Computed values

compound, symmetry, case, functional, remark, result, experiment
cotunnite-type plumbous fluoride, -, "(010) face, 5.8 Å film", PBE, -, valence band maximum below the vacuum level 5.80 eV, -
Ta2Se, P4/nmm, "Ti substituting for Ta (8-fold site), 1 in 16", PBE+D3(BJ), -, electronic density of states near the Fermi level (within about 0.4 eV) 0.500 states/eV per atom, -
rhombohedral ordered Mg₀.₅Zn₀.₅O, "R3̄m, rhombohedral", "(112̄0) face, 6.1 Å film", PBE, -, electron affinity χ 3.91 eV, -
trigonal dititanium carbide, "R3̄m, rhombohedral", "(112̄0) face, 4.6 Å film", PBEsol, doubtful: it includes the strain energy of another functional's geometry, surface energy σ 3.27 J m-2, -
monoclinic InAl₇Sb₇As, "Cm, monoclinic", -, PET-OMAD-S (machine-learned potential), -, incompressibility 51 GPa, -
rhombohedral FeNi, "R3̄m, rhombohedral", "(101̄0) face, 5.7 Å film", PBE, doubtful: it includes the strain energy of another functional's geometry, surface energy σ 2.22 J m-2, -
Mg3Ag13, P4mm, -, PBEsol, doubtful, electronic density of states near the Fermi level (within about 0.4 eV) 0.240 states/eV per atom, -
InGaS2, P63mc, "sheet, 1 layer", r2SCAN+D4, -, cleavage energy 0.23 J m-2, -
cubic Ti₃Hg, "Pm3̄m, cubic", -, LDA, -, lattice constant a 4.036 Å, a = 4.165 Å (diffraction)
rhombohedral Co₂LaGe, "R3̄m, rhombohedral", "(112̄0) face, 6.1 Å film", vdW-DF, -, electronic density of states near the Fermi level (within about 0.2 eV) 0.770 states/eV per atom, -
Hf₄Se₃STe₄, -, two-dimensional crystal, rSCAN, -, electron affinity χ 4.79 eV, -
NiPtSi₂, -, "thin (010)-oriented layer, about 11 Å thick (on the ordered crystal's own axes)", PBEsol, -, electronic density of states near the Fermi level (within about 0.2 eV) 0.340 states/eV per atom, -
TiNbSi4, Amm2, -, MACE-MPA-0 (machine-learned potential), without LO-TO splitting, maximum zone-center phonon frequency (no LO-TO splitting) 381 cm^-1, -
beta-beryllium monoxide, -, "neutral V_Be defect, 32-atom cell", r2SCAN+rVV10, -, total spin moment per cell 2 μ_B; largest atomic spin magnetic moment 0.403 μ_B, -
orthorhombic Ga₃As₂Sb, "Imm2, orthorhombic", "(010) face, 6.2 Å film", PBEsol, -, surface energy σ 0.70 J m-2, -
rhombohedral NbTaCN, "R3m, rhombohedral", -, r2SCAN, -, lattice constant a 3.145 Å; c lattice constant 15.49 Å, -
cubic ReO3, Pm-3m, "Nb substituting for Re, 1 in 8", vdW-DF-C09, doubtful, electronic density of states near the Fermi level (within about 0.4 eV) 0.236 states/eV per atom, -
trigonal AlGaIn₂Sb₄, "P3m1, trigonal", "(112̄0) face, 6.7 Å film", LDA, -, electron affinity χ 4.46 eV, -
monoclinic WTaGe₂Si₂, "C2/m, monoclinic", "(100) face, 8.2 Å film", MACE-MPA-0 (machine-learned potential), -, surface energy σ 1.53 J m-2, -
monoclinic Cu₇InO₄, "C2/m, monoclinic", "neutral V_Cu defect (site 4 of 4), 24-atom cell", PBEsol, -, average outward displacement of the defect's nearest neighbors -0.020 Å; maximum host-atom displacement Δr_max 0.194 Å, -
Ti3AlC, R-3m, "P substituting for C, 1 in 7", r2SCAN, -, electronic density of states near the Fermi level (within about 0.4 eV) 0.695 states/eV per atom, -
triclinic Ga₂InAl₃As₆, "P1, triclinic", -, r2SCAN, doubtful: it includes the strain energy of another functional's geometry, ΔH_mix relative to In₂GaAs₃ (Cm) and Al₂GaAs₃ (Cm) 3.576 meV atom⁻¹, -
LiNbO3-type lithium metatantalate, -, -, PBE+SOC, -, theoretical bandgap energy 3.61 eV, band gap 4.7 eV
hexagonal NbZrN₂, "P6̄m2, hexagonal", "(112̄0) face, 4.6 Å film", AM05, -, electronic density of states near the Fermi level (within about 0.2 eV) 0.742 states/eV per atom, -
breithauptite (nickel monoantimonide), "P6₃/mmc, hexagonal", -, LAK, -, electronic density of states near the Fermi level (within about 0.4 eV) 0.504 states/eV per atom, -
wurtzite indium monophosphide, -, "(101̄0) face, 14.4 Å film", PBE+D3, -, theoretical bandgap energy 0.88 eV, "InP (P63mc): band gap 1.42 eV (nanostructure, 300 K, photoluminescence)"
YOCl, P4/nmm, "neutral Y vacancy, 24-atom cell", LDA, -, theoretical widest band gap in the vicinity of the Fermi level 4.324 eV; theoretical highest occupied to lowest unoccupied eigenvalue gap 0.000 eV, -
cubic NbHf₃N₄, "Pm3̄m, cubic", "neutral V_N defect (next to 4 Hf and 2 Nb), 32-atom cell", RPBE, -, electronic density of states near the Fermi level (within about 0.4 eV) 0.346 states/eV per atom, -
trigonal TiSiC₂, "P3m1, trigonal", under -1.5% of biaxial strain in the (0001) plane (on the ordered crystal's own axes), PBEsol, -, theoretical widest band gap in the vicinity of the Fermi level 0.986 eV; theoretical highest occupied to lowest unoccupied eigenvalue gap 0.986 eV, -
CdMgSSe, R3m, "neutral S-on-Se antisite, 28-atom cell, from the pure elements", PBEsol, doubtful, defect formation enthalpy ΔHf -0.24 eV, -
orthorhombic NiTiGe₂, "Pmn2₁, orthorhombic", "(100) face, 3.9 Å film", PBEsol, -, work function 4.53 eV, -
monoclinic WHfO₅, "Pm, monoclinic", "F_O defect (site 5 of 5), 1 in 20", PBEsol, -, electronic density of states near the Fermi level (within about 0.4 eV) 0.061 states/eV per atom, -